First-principles data

PET-OMAD-S (machine-learned potential) run on β-tin Si, +1% biaxial strain parallel to (001) finished: lowest optical-branch frequency at the BZ center (negative for an imaginary mode) = 133.1 1/cm
r2SCAN run on ZnGaAlSe4 in I-4, 1 GPa finished: lowest optical-branch frequency at the BZ center (negative for an imaginary mode) = 83.21 1/cm, relative permittivity εr (electronic contribution, averaged over directions) = 6.214, n_avg (long-wavelength limit, mean over directions) = 2.493, optical birefringence (extraordinary minus ordinary) = 0.027
r2SCAN run on Ga4N3P in P-43m finished: lowest optical-branch frequency at the BZ center (negative for an imaginary mode) = 157.9 1/cm
GFN1-xTB (tight binding) run on PtCo2NiSi8 in C2/m finished: lowest optical-branch frequency at the BZ center (negative for an imaginary mode) = -25.49 1/cm
PBE run on TiMo3 in Cmmm finished: lowest optical-branch frequency at the BZ center (negative for an imaginary mode) = 107.8 1/cm
r2SCAN run on Al3As2Sb in P3m1 finished: lowest optical-branch frequency at the BZ center (negative for an imaginary mode) = 57.47 1/cm
GFN1-xTB (tight binding) run on CuAu-I Ga0.5Al0.5As, uniaxial strain ∥ [001]: +1% finished: lowest optical-branch frequency at the BZ center (negative for an imaginary mode) = 57.32 1/cm
PBEsol run on ordered Ga0.5Al0.5N in R3m finished: lowest optical-branch frequency at the BZ center (negative for an imaginary mode) = 176.0 1/cm, relative permittivity εr (electronic contribution, averaged over directions) = 5.183; vs lab value: Ga0.5Al0.5N (alloy, P63mc): electronic permittivity = 4.4 (film, in the basal plane, infrared ellipsometry)
MACE-MPA-0 (machine-learned potential) run on NaTl-type LiZn finished: lowest optical-branch frequency at the BZ center (negative for an imaginary mode) = 134.3 1/cm
r2SCAN run on Ga7BN8 in Pm finished: lowest optical-branch frequency at the BZ center (negative for an imaginary mode) = 146.7 1/cm
SevenNet-0 (machine-learned potential) run on ErVC2 in R-3m finished: lowest optical-branch frequency at the BZ center (negative for an imaginary mode) = 96.17 1/cm
PBE run on GaAlAsSb in R3m, +2% biaxial strain in the (0001) plane, other dimensions held finished: lowest optical-branch frequency at the BZ center (negative for an imaginary mode) = 57.62 1/cm